DFT results

Q: What does DFT (PBE) give for a (110)-oriented indium(III) antimonide surface (slab thickness = 14.1 Å)?
A: The mean distance to the nearest neighbour is 2.861 Å, the distance between the film's outermost nuclei is 12.33 Å and the shortest distance between two atoms is 2.846 Å.

Q: What does LAK give for a (110)-oriented rock-salt lead(II) selenide surface (Fm3̄m, #225) (slab thickness = 13.1 Å) (remark: doubtful: it includes the strain energy of another functional's geometry)?
A: The surface energy is 0.26 J/m².

Task: estimate the vdW-DF result for Pb₄SnS₄Se (I4mm, #107).
Answer: electron effective mass 0.24 electron masses

Task: estimate the rev-vdW-DF2 result for a (112̄0)-oriented Cd₃S₂Te surface (P3̄m1, #164) (slab thickness = 4.0 Å) (remark: doubtful: it includes the strain energy of another functional's geometry).
Answer: surface energy 0.34 J/m²

Task: estimate the mBJ result for CaAuAs (P6₃/mmc, #194).
Answer: theoretical gap between filled and empty levels 0.000 eV

Task: estimate the HSE06 hybrid DFT result for a two-dimensional (2D) nanosheet of GeSb₂Se₄ (R3m, #160) (1L).
Answer: theoretical band gap 0.29 eV

Task: estimate the AM05 result for a neutral missing oxygen atom (site 2 of 2) in Na₅ReO₆ (C2/m, #12) (36-atom simulation cell).
Answer: net spin moment of the cell 2 μB and largest spin moment on one atom 0.696 μB

Q: What does DFT (PBE) give for the (100) surface of ZrTiO4 (Pmn21) (7.8 Å film)?
A: The theoretical band gap is 3.85 eV.
Experimentally, bulk ZrTiO4 (alloy, Pbcn) has a band gap of 3.65 eV (diffuse reflectance at room temperature).

Q: What does DFT (PBEsol) give for GaAl₂P₃ (P3m1, #156)?
A: The volume is 20.3 Å³ per atom.

Task: estimate the PET-OMat-S (machine-learned potential) result for the (10-10) surface of cinnabar CdTe (P3121) (5.2 Å film).
Answer: surface energy 0.21 J/m²

Q: What does r²SCAN+D3(BJ) give for a (110)-oriented AgCd surface (Pm3̄m, #221) (slab thickness = 11.7 Å)?
A: The density of states within about 0.2 eV of the Fermi level is 0.357 states/eV per atom.

Q: What does PBE+U give for a (110)-oriented anatase titania surface (slab thickness = 6.7 Å)?
A: The theoretical smallest direct gap is 2.559 eV.
Measurements on bulk TiO2 (anatase, I41/amd) find a smallest direct gap of 3.98 eV (experiment quoted from earlier work).